{"compound": "BiSbSeTe2", "space_group": "Pm, no. 6", "method": "r2SCAN", "remark": "doubtful: it includes the strain energy of another functional's geometry", "energy of formation [eV/atom]": -0.25}
{"compound": "CaTlScN2", "space_group": "R3m, no. 160", "method": "PET-OMAD-S (machine-learned potential)", "energy of formation [eV/atom]": -0.91}
{"compound": "GaSb (gallium antimonide)", "space_group": "I-4m2, no. 119", "method": "LDA", "remark": "doubtful: it includes the strain energy of another functional's geometry", "energy of formation [eV/atom]": 0.02, "observed": "GaSb (F-43m): formation enthalpy -41.86 kJ/mol (298 K)"}
{"compound": "Na4Ta3NbO12", "space_group": "Im-3m, no. 229", "method": "LDA", "energy of formation [eV/atom]": -2.91}
{"compound": "L12 LaPb3", "method": "WC", "remark": "doubtful: it includes the strain energy of another functional's geometry", "energy of formation [eV/atom]": -0.49, "observed": "formation enthalpy -229.3 kJ/mol (300 K, direct isoperibol calorimetry)"}
{"compound": "Si3GeN4O2", "space_group": "P1", "method": "MACE-MPA-0 (machine-learned potential)", "energy of formation [eV/atom]": -1.46}
{"compound": "marcasite iron ditelluride", "method": "PBEsol", "energy of formation [eV/atom]": -0.28, "observed": "formation enthalpy -17.2 kcal/mol (298 K)"}
{"compound": "TiZrSnSiO8", "space_group": "P-1", "method": "PBEsol", "remark": "doubtful: it includes the strain energy of another functional's geometry", "energy of formation [eV/atom]": -2.65}
{"compound": "HgMgSeTe", "space_group": "R3m, no. 160", "method": "PBE+D3(BJ)", "remark": "doubtful: it includes the strain energy of another functional's geometry", "energy of formation [eV/atom]": -0.60}
{"compound": "ZrPbGeSiO8", "space_group": "I-4, no. 82", "method": "MACE-MPA-0+D3(BJ) (machine-learned potential)", "energy of formation [eV/atom]": -2.34}
{"compound": "NaI3O8", "space_group": "P-4, no. 81", "method": "SevenNet-0 (machine-learned potential)", "energy of formation [eV/atom]": -0.64}
{"compound": "SnSi2Ge3", "space_group": "Imm2, no. 44", "method": "PBEsol", "energy of formation [eV/atom]": 0.05}